Sc$_5$Al$_2$P$_7$ (space group C2/m, #12), +2% biaxial strain in the (010) plane by PBEsol => mean atomic volume 18 A^3/atom
Al$_2$SiO$_5$ (space group Cmcm, #63) by r2SCAN => calculated direct band gap 6.589 eV; vs experiment: Al2SiO5 (Pnma): band gap 9.1 eV (single crystal, XPS valence edge plus core-level electron energy loss onset)